Calculated properties

Within PBEsol, Ba₈As₄OH₂ (I4/mmm) is found to have an elastic constant C33 of 83.00 GPa, an elastic constant C44 of 13.57 GPa, a Poisson's ratio (Voigt–Reuss–Hill average) of 0.283, a polycrystalline longitudinal sound velocity of 3.550 km s⁻¹, a transverse wave speed c_T in a polycrystalline solid of 1.953 km s⁻¹ and a Debye temperature (elastic) of 209.2 K. Within PET-OMat-S (machine-learned potential), Ni₄GeSi₃ (Pm) (remark: without LO-TO splitting) is found to have a highest phonon wavenumber at q = 0 (without LO–TO splitting) of 393 1/cm. CaTlInN₂ (Cm) was studied in PET-OMat-S (machine-learned potential), where its formation energy from the elements equals -0.1 eV atom⁻¹. Ba₂InSbSe₅ (Cmc2₁) (-3% (001) biaxial strain) was studied in LDA, where its V/N equals 28 Å³ per atom. In experiments on unstrained Ba2InSbSe5 (Cmc21), the volume is 29.56 Å³/atom (153 K, diffraction).